Calculated properties

Formula & Symmetry & System & Method & Remark & Result & experimental value \\
\hline
Zn2Sc2Zr & I4/mmm & - & DFT-HSE06 & - & DOS near E$_{F}$ (about ±0.2 eV) 0.499 states/eV per atom; G$_{H}$ 52.72 GPa; isotropic Young's modulus in the Voigt–Reuss–Hill (VRH) scheme 128.0 GPa; C$_{11}$ 139.3 GPa; C$_{12}$ 20.29 GPa; C$_{13}$ 57.79 GPa & - \\
trigonal In$_{2}$Al$_{4}$P$_{3}$Sb$_{3}$ & P3m1, no. 156 & -3% biaxial strain in (11$\bar{2}$0), no Poisson relaxation & DFT-r2SCAN & without LO-TO splitting & ω$_{max}$(Γ) 471 cm⁻¹ & - \\
rhombohedral In$_{4}$PSb$_{3}$ & R3m, no. 160 & -3% biaxial strain parallel to (0001) & r2SCAN+SOC & - & volume per atom 31 Å^3/atom & - \\
monoclinic Ba$_{2}$Al$_{3}$GaSe$_{8}$ & Pm, no. 6 & - & PET-OMat-S (machine-learned potential) & - & bulk modulus B$_{0}$ 26 GPa & - \\
tetragonal CaAgZnSi$_{2}$ & I$\bar{4}$m2, no. 119 & - & SCAN & doubtful: it includes the strain energy of another functional's geometry & E$_{f}$ -0.3 eV/atom & - \\
orthorhombic CsRb$_{3}$Sb$_{2}$F$_{10}$ & Amm2, no. 38 & - & r2SCAN+SOC & doubtful: it includes the strain energy of another functional's geometry & mixing enthalpy with respect to Cmcm Rb$_{2}$SbF$_{5}$ and Cmcm Cs$_{2}$SbF$_{5}$ 6.232 meV atom⁻¹ & - \\
kesterite-type Cu$_{2}$ZnSnSe$_{4}$ & - & +2% biaxial strain in (001), no Poisson relaxation & DFT (LDA) & - & theoretical electronic band gap 0.0 eV & unstrained Cu2ZnSnSe4 (I-4): band gap = 1.0 eV \\
tetragonal Ta$_{2}$H & I4$_{1}$/amd, no. 141 & - & DFT-PBEsol & - & crystal density 16.10 g/cc; average nearest-neighbor distance 1.913 Å; unit-cell parameter a 6.434 Å; unit-cell edge length c 7.232 Å; avg. 1NN shell distance (Ta site) 1.913 Å & - \\